Simulation summary

formula  space group  experimental value  method  remark  largest atomic moment [μB]  magnetisation [T]  lead of parallel spins over the best other order [meV per magnetic atom]
monoclinic Co1 O10 P2 Ti2  P21/c  -  r²SCAN+U  the magnetic order is undecided  2.63  0.20  0.0
triple perovskite barium cobalt tantalate  -  saturation moment per atom 0.1033 μB (hexagonal (trigonal) triple perovskite, powder, 2.1 K, magnetisation isotherm)  r²SCAN+U  the magnetic order is undecided  2.65  0.00  0.0